| compound | symmetry | theory | result | experiment |
|---|---|---|---|---|
| Co2FeO4 | #74 | r2SCAN+U | free energy of adsorbed OH 1.40 eV; overpotential of oxygen evolution 0.71 V; free energy of the step from OH to O 1.94 eV; distance from 1.6 eV of the free energy of the step from OH to O 0.34 eV | - |
| AuSn2 | Pbca | r²SCAN | volume 24.6 Å³/atom | volume = 23.72 Å³/atom (diffraction) |